Simulation summary

compound, space group, functional, calculated band gap [eV], measured
ε-bismuth oxide, Pccn, DD-RSH-CAM with spin-orbit coupling, 3.86, Bi2O3 (tetragonal): band gap = 2.78 eV
Be6BPO4N4, P-42m, r2SCAN+rVV10, 4.52, -
PbYBi10OSe8, Cm, r2SCAN+rVV10, 0.00, -
Sr2ZnTiO5, Ima2, hybrid DFT (HSE06), 3.26, -
tin dioxide, P21/c, r2SCAN+rVV10, 2.01, SnO2 (phase not stated): band gap = 3.5 eV (before swift heavy ion irradiation)
orthorhombic magnesium silicon nitride, Pna21, DD-r2SCANH, 6.60, "band gap = 5.6 eV (wurtzite-type superstructure, orthorhombic, powder, X-ray absorption and emission spectroscopy)"
KAgMgSnO4, P21/c, hybrid DFT (HSE06), 2.87, -
Na2HgSe2, C2/m, hybrid DFT (HSE06), 2.53, -
SrCa2Al6C6, P-3m1, hybrid DFT (HSE06), 1.24, -
CaPbSiO5, C2/c, hybrid DFT (HSE06), 3.33, -
ScClF2, Cmcm, HSE06+D3, 5.56, -
LiSr2Mg2AlN4, P21/c, hybrid DFT (HSE06), 3.03, -
Tl3ZnCl5, I4/mcm, r2SCAN+rVV10, 3.55, -
manganese(II) arsenate, P4332, hybrid DFT (HSE06), 3.06, -
Na2MoTe4O12, C2/c, hybrid DFT (HSE06), 3.69, -
CaHgF4, P4/mmm, DD-RSH-CAM with spin-orbit coupling, 7.34, -